Simulation summary

We ran r2SCAN meta-GGA on orthorhombic ordered In0.25Ga0.25Al0.5Sb (space group Pmm2) and found that its hole mass (harmonic mean over directions) is 0.138 m_e. When orthorhombic CsKTlTaSe4 (space group I222) is calculated with r2SCAN meta-GGA (remark: doubtful), the hole mass (harmonic mean over directions) is 1.143 m_e. When rhombohedral Ru2NiCu (space group R-3m) is calculated with PET-OMat-S (machine-learned potential), the lowest optical phonon at the zone centre (negative if imaginary) is 84.74 cm⁻¹. When TaV2Pd9 (space group P-3m1) is calculated with r2SCAN meta-GGA (remark: doubtful), the energy of mixing from VPd3 and TaPd3 in the Pm-3m structure is -79.87 meV/atom. We ran r2SCAN meta-GGA on Al2B3N5 (space group I-4m2) (at 5 GPa) and found that its calculated band gap is 3.1 eV. When Rb2Na2TiSe4 (space group C222) is calculated with DFT-LDA, the volume is 31 Å³ per atom. When rhombohedral Li2InBiCl6 (space group R-3) is calculated with DD-RSH-CAM, the calculated smallest direct gap is 4.692 eV. We ran DFT-LDA on cubic HfRuIrAl (space group F-43m) and found that its volume is 15 Å³ per atom. When monoclinic Sr2CrNbO6 (space group C2/m) is calculated with CAM-B3LYP (remark: not the ground state), the calculated band gap is 6.6 eV. When Sr2CrNbO6 (Fm-3m) is measured, the band gap is 2.36 eV (diffuse reflectance). When monoclinic KRbLaYTe3S (space group Pm) is calculated with DFT (PBEsol), the volume is 35 Å³ per atom. When Ti (space group P6/mmm) (+1.2% uniaxial strain along [1-100]) is calculated with DFT (PBEsol), the volume is 17 Å³ per atom. In experiments on unstrained Ti (P63/mmc), the volume is 17.66 Å³/atom (diffraction). We ran r2SCAN meta-GGA on Cd2Zn3O5 (space group Cm) (-2.4% uniaxial strain along [100]) and found that its lowest optical phonon at the zone centre (negative if imaginary) is 51.33 cm⁻¹.